First-principles data

AlB in R3m | r2SCAN+rVV10 | calculated band gap 0.00 eV
Na2LiBa4AgTe4F4 in P-4m2, (114) slab | r2SCAN+rVV10 | E_surf 0.59 J m-2
barium zirconate in Imma | DD-RSH-CAM with spin-orbit coupling | calculated DD-RSH-CAM minimum direct gap minus fundamental gap 0.00 eV
zinc selenate in I-4, (112) slab | DFT (r2SCAN) | E_surf 0.47 J m-2
LiGa3As2S2 in P-4m2 | DFT (r2SCAN) | density 4.18 g/cc | cohesive energy per atom 3.51 eV atom⁻¹
2H-molybdenum disulfide, (0001) slab | r2SCAN+rVV10 | E_vac − E_VBM 5.71 eV [lab value: MoS2 (2H monolayer, P63/mmc): ionisation energy 6.02 eV (monolayer, UPS)]
M-niobium pentoxide in I4/mmm | hybrid DFT (HSE06) | calculated minimum direct band gap 3.29 eV [lab value: Nb2O5 (orthorhombic T-phase, Pbam): band gap 3.42 eV (powder, UV-vis spectroscopy)]
Tm3Al5O12 in Ia-3d | hybrid DFT (HSE06) (remark: 4f levels left out) | calculated minimum direct band gap 6.58 eV
chalcopyrite cadmium silicon arsenide, (110) slab | r2SCAN+rVV10 | E_surf 0.76 J m-2
Ba5O(O2)4 in C2/m, (10-1) slab | DFT (r2SCAN) | E_surf 0.54 J m-2
sulvanite-type copper tantalum sulfide in P-43m | DFT (r2SCAN) | density 5.02 g/cc | energy relative to competing phases -64 meV atom⁻¹ | cohesive energy per atom 4.64 eV atom⁻¹
Sr3GaSb3 in P21/c | r2SCAN+rVV10 | shear modulus μ 24 GPa | Young's modulus of elasticity 60 GPa [lab value: shear modulus 22.3 GPa (polycrystal, 98% dense, 300 K, ultrasonic sound velocities)]